formula, symmetry, case, method, remark, result, measured
trigonal Mo2W2S7Te, P3m1, -, HSE06+D3, -, computed band gap 0.96 eV, -
monoclinic K2Ge2Se5, P21/c, -, DFT-HSE06, -, formation energy per atom -0.78 eV per atom, -
tetragonal Zr4Ti4Ag3Hg, I4mm, -, SevenNet-l3i5 (machine-learned potential), without LO-TO splitting, highest Γ-point phonon frequency 220 cm^-1, -
triclinic KRbSe2O8F2, P1, "-3% biaxial strain in the (010) plane, other dimensions held", HSEsol, -, computed band gap 5.15 eV, -
orthorhombic BiN2F5, Immm, +3% biaxial strain in the (100) plane, r2SCAN+D3(BJ), -, ΔE vs. the undeformed cell -0.632 meV atom⁻¹; mean in-plane stress σ∥ (positive = tensile) 0.515 GPa, -
trigonal CsHgTlCl6, P312, -, BLYP, doubtful, directionally averaged hole effective mass (harmonic mean) 4.839 mₑ, -
trigonal Cd3ZnS3Te, P3m1, -, CAM-B3LYP, -, computed minimum vertical band gap 3.154 eV, -
orthorhombic RuPdNi2B2, Fmm2, "-2.4% biaxial strain in the (010) plane, other dimensions held", DFT-r2SCAN, -, average distance from each atom to its closest neighbor 2.172 Å; shortest Pd–X distance (X in the first shell) 2.239 Å; longest Pd–neighbour distance in the first coordination sphere 2.782 Å, -
LuIn2, P6/mmm, -, DFT-r2SCAN, -, bulk modulus 68 GPa, -
Mo4CrSi3, I4/mcm, "+1% biaxial strain in the (100) plane, other dimensions held", MACE-MPA-0 (machine-learned potential), -, ΔE vs. the undeformed cell 4.696 meV atom⁻¹; mean in-plane stress σ∥ (positive = tensile) 5.269 GPa, -
NaCl-type CeN, -, -0.5% biaxial strain in the (111) plane, DFT-PBEsol, -, density of electronic states g(E) within roughly 0.2 eV on either side of the Fermi level 1.195 states/eV per atom; mean Fermi velocity ⟨vF⟩ 2.407 10⁵ m/s; ΔE vs. the undeformed cell 0.707 meV atom⁻¹; mean in-plane stress σ∥ (positive = tensile) -1.306 GPa, -
Cs2MoF5, P4/mmm, -, PET-OMat-S (machine-learned potential), -, bulk modulus 20 GPa, -
FePtPd3Ni3, Pmm2, -, DFT (LDA), -, total magnetic moment per atom 0.76 μB/atom, -
tetragonal V2Mn4GeSi, I4mm, -, PBEsol+DMFT, -, largest screened d-shell local moment in the paramagnetic phase 0.481 μ_B; maximum equal-time d-shell moment 1.965 μ_B; ratio of the quasiparticle effective mass to the band mass 1.492, -
C7H7NO2S4, P21/c, at 1 GPa, rVV10, -, mean atomic volume 11.3 Å3/atom, "C7H7NO2S4 (P21/c) at ambient pressure: volume = 11.97 Å³/atom (100 K, diffraction)"
TiSb3P, Pm, -, PET-OMAD-S (machine-learned potential), -, mean atomic volume 23.2 Å3/atom, -